Simulation summary

Formula; Symmetry; Case; Functional; Remark; Calculated band gap Eg [eV]; expt.
triclinic TlInP2Se6; P-1, no. 2; after r2SCAN+rVV10 structural relaxation; G0W0@PBE; -; 2.30; -
tetragonal HgIn2Te4; I-42m, no. 121; -; r²SCANh; -; 1.34; band gap = 0.9 eV (defect stannite, single crystal, 300 K, direct, E perpendicular to c, electroreflectance)
olivine-type LiMgPO4; -; -; HSE06; -; 7.59; -
tetragonal CsAg5Te3; P4_2/mnm, no. 136; -; r²SCAN+rVV10, corrected for spin-orbit coupling; -; 0.08; -
PbCu2O2; C2/c; -; B3LYP; -; 2.48; band gap = 1.7 eV (powder, optical measurement)
K2PdSe10; Pbam; -; HSE06; -; 1.84; -
monoclinic K2EuGeSe5; P2_1/c, no. 14; -; PBE+D3; -; 0.14; band gap = 1.84 eV (monoclinic)
Sr2CuO2Cl2; I4/mmm; -; LDA; -; 0.00; optical gap = 2.0 eV (roughly, at the peak of the charge-transfer exciton, at an unstated temperature, from the optical absorption spectrum)
pyrochlore Sn2Ta2O7; -; -; HSE06, corrected for spin-orbit coupling; -; 2.30; -
BaMn2As2; I4/mmm; on the r2SCAN structure; PBEsol-1/2; -; 0.84; band gap = 0.86 eV (single crystal, infrared transmission)
vacancy-ordered double perovskite Cs2SnBr6; Fm-3m, no. 225; after r2SCAN+rVV10 structural relaxation; evGW0; -; 3.85; -
rhombohedral CoCO3; R-3c, no. 167; -; r2SCAN; -; 1.57; -
cubic Co3O4; -; -; HSE06+D3; D3 may have made this false; 3.46; -
zincospiroffite (Zn2Te3O8); -; -; HSE06, corrected for spin-orbit coupling; -; 4.80; band gap = 3.75 eV (single crystal, optical absorption)
hexagonal Ba4Ge3S9Cl2; P6_3, no. 173; -; RPBE; -; 2.60; band gap = 2.91 eV (hexagonal)
alpha-LiZnPO4; -; -; BLYP; -; 4.14; -